Computed values

Calculations on PbSnGe2 in #31 (-2% equibiaxial strain in (001)) with GGA-PBEsol yield a computed band gap Eg of 0.00 eV.
Calculations on GeO2 in Fm-3m with r²SCAN yield a relative total energy (Fd-3m phase taken as zero) of 499.6 meV/atom.
Calculations on CdCl2 in R-3m (-1% uniaxial strain along [11-20]) with HSE06@PBE yield a computed Eg (direct) of 4.923 eV. In the lab, unstrained CdCl2 (R-3m) shows a band gap of 6.4 eV (single crystal, near-normal-incidence reflectance).
With r²SCAN, we obtain for ordered KCl0.5Br0.5 in #8 a volume of 33.5 A^3/atom.
Calculations on a sheet of WMoTe4 (-0.75% biaxial strain in its plane) with GGA-PBEsol yield a mean nearest-neighbour (NN) spacing of 2.717 Å, a thickness between the outermost atoms of 4.150 Å, a shortest Mo nearest-neighbour distance of 2.680 Å and a largest Mo–ligand distance in the first coordination shell of 2.815 Å.
Calculations on Li2GaAlO4 in C2/m (+1% biaxial strain in the (001) plane) with GGA-PBE yield an elastic strain energy of 1.188 meV/atom and an average in-plane normal stress (+ tensile, − compressive) of 2.356 GPa.
Calculations on MnVO4 in Pmn21 (+6.75% shear strain between [100] and [001]) with GGA-PBE yield a magnetic moment per atom of 0.67 μ_B/atom.
With r²SCAN, we obtain for Y2O3 in P42/mcm an enthalpy of formation of -3.58 eV/atom. As measured, Y2O3 (Ia-3) has a formation enthalpy of -1900 kJ/mol (298 K).
Calculations on Ta4N5 in #87 with r²SCAN yield a near-Fermi-level density of states (DOS, window half-width ≈ 0.2 eV) of 0.158 states/eV per atom.
With r²SCAN, we obtain for NiPdCoMn in #47 a magnetic moment per atom of 1.68 μ_B/atom.
Calculations on HfZrSi2O8 in I-4m2 (-1% biaxial strain in the (110) plane) with GGA-PBEsol yield a computed Eg (direct) of 4.827 eV.
Calculations on ordered In0.5Al0.5N in #156 with DFT-LDA yield a computed Eg (direct) of 0.702 eV. In experiments on In0.5Al0.5N (alloy, wurtzite, P63mc), the optical gap is 2.56 eV (film, sputtered on sapphire, degenerate n-type 10^20-10^21 cm-3, Burstein-Moss shifted).
With GGA-PBEsol, we obtain for RuPtIr2Si4 in #6 a mass per unit volume of 11.77 g/cm³, a mean nearest-neighbour (NN) spacing of 2.413 Å, an a-axis length of 5.568 Å, a lattice constant b of 3.173 Å, a c of 6.332 Å and a lattice parameter β (conventional cell) of 90.14 degrees.
Calculations on Ru3ZrC in #221 (external pressure of 4 GPa) with PBE+rVV10L yield a near-Fermi-level density of states (DOS, window half-width ≈ 0.2 eV) of 0.298 states/eV per atom.
Calculations on NiCo3Si4 in #146 (+3% [1-100] uniaxial strain, lateral dimensions fixed) with GGA-PBE (remark: doubtful) yield an elastic strain energy of 10.02 meV/atom.
With PET-MAD-S 1.6 (machine-learned potential), we obtain for Ta4GaTe4Se4 in F-43m an enthalpy of formation of -0.70 eV/atom.
With MACE-MPA-0 (machine-learned potential), we obtain for InScYN3 in #107 a bulk modulus B of 145 GPa.
Calculations on HfZr2TiO8 in Cm (+1.5% biaxial strain in the (010) plane) with GGA-PBEsol yield an elastic strain energy of 5.600 meV/atom and an average in-plane normal stress (+ tensile, − compressive) of 4.544 GPa.
With DFT-LDA, we obtain for SrAl2B2O7 in R32 (on the lattice of BaAl2B2O7) a computed band gap Eg of 4.30 eV.
With r²SCAN, we obtain for HgZn7Te8 in Pm (+1.5% biaxial strain in the (010) plane) a hole conductivity effective mass (directional harmonic mean) of 0.228 m₀, an elastic strain energy of 3.667 meV/atom and an average in-plane normal stress (+ tensile, − compressive) of 1.348 GPa.
Calculations on GaB5N5P in P3m1 (+2.4% biaxial strain in the (0001) plane, other dimensions held) with GFN1-xTB (tight binding) (remark: doubtful: it relaxed to a cell whose proportions differ from the given one's by over 8%) yield a near-Fermi-level density of states (DOS, window half-width ≈ 0.4 eV) of 0.264 states/eV per atom, an elastic strain energy of 13.62 meV/atom and an average in-plane normal stress (+ tensile, − compressive) of 12.05 GPa.
Calculations on Ti2PbSrO6 in #123 with SCAN (remark: doubtful) yield an electron effective mass of 0.66 m₀.
With DFT-LDA, we obtain for ordered Si0.5Ge0.5 in #187 a wavenumber of the lowest-lying optical phonon at the Brillouin zone centre (negative if imaginary) of 72.01 cm⁻¹.
With GGA-PBEsol, we obtain for PbSiGe2 in #115 (remark: without LO-TO splitting) a highest Γ-point phonon frequency of 351 cm⁻¹.